Simulation summary

compound & space group & system & functional & result & observed \\
\hline
Nb₂ScNaO₆ & P4/mmm & - & PW91 & density of states within about 0.2 eV of the Fermi level 0.527 states/eV per atom & - \\
Sn₂Cu₃Ag₂Pd & Pm & +3% shear strain between [010] and [001] & PBE & density of states within about 0.2 eV of the Fermi level 0.303 states/eV per atom; energy relative to the unstrained cell 1.409 meV/atom; shear stress 0.915 GPa & - \\
AgCo₃ & Pmmm & +1.5% biaxial strain in the (001) plane & PBE & density of states within about 0.2 eV of the Fermi level 1.067 states/eV per atom; mean Fermi velocity 2.865 10⁵ m/s; spin polarisation near the Fermi level -71.55 %; largest spin moment on one atom 1.729 μB & - \\
NiSi2 & Fm-3m & at 16 GPa & PBEsol & density of states within about 0.2 eV of the Fermi level 0.282 states/eV per atom; mean Fermi velocity 6.151 10⁵ m/s & - \\
LiSc2Pt & Fm-3m & - & SCAN & density of states within about 0.2 eV of the Fermi level 0.761 states/eV per atom; mean Fermi velocity 2.264 10⁵ m/s & - \\
In₃Ni₂ & P3̄m1 & +1% biaxial strain in the (11-20) plane & WC & density of states within about 0.2 eV of the Fermi level 0.329 states/eV per atom & - \\
HfCuSrO₄ & I4mm & - & PBEsol & density of states within about 0.2 eV of the Fermi level 0.094 states/eV per atom & - \\
NaCl-type gallium(III) phosphide & - & - & PBE & density of states within about 0.2 eV of the Fermi level 0.554 states/eV per atom; mean Fermi velocity 8.047 10⁵ m/s; shear modulus (Hill average) 31.12 GPa; Young's modulus (Hill average) 83.51 GPa; energy relative to the Pa-3 structure 238.5 meV/atom & GaP (F-43m): shear modulus = 56.5 GPa, Young's modulus = 140 GPa \\
Al₂Zr₅C₃ & R3̄m & -2.4% uniaxial strain along [0001], other dimensions held & PBE & density of states within about 0.2 eV of the Fermi level 0.279 states/eV per atom & - \\
barium monogermanide & P6₃/mmc & started as wurtzite & PBE & density of states within about 0.2 eV of the Fermi level 2.873 states/eV per atom; energy relative to the Cmcm structure 799.9 meV/atom & - \\
FeSrO₂ & P4/mmm & +1.6% biaxial strain in the (001) plane & PBEsol & density of states within about 0.2 eV of the Fermi level 0.464 states/eV per atom; mean Fermi velocity 3.376 10⁵ m/s; spin polarisation near the Fermi level -67.46 %; largest spin moment on one atom 2.695 μB; energy relative to the unstrained cell 5.589 meV/atom; mean in-plane stress, positive in tension 4.320 GPa & FeSrO2 (P4/mmm): ordered moment = 3.6 μB (for Fe, at 10 K, by neutron diffraction, on a powder) \\
L12 In₃Y & - & - & LDA & density of states within about 0.2 eV of the Fermi level 0.435 states/eV per atom; mean Fermi velocity 7.232 10⁵ m/s & - \\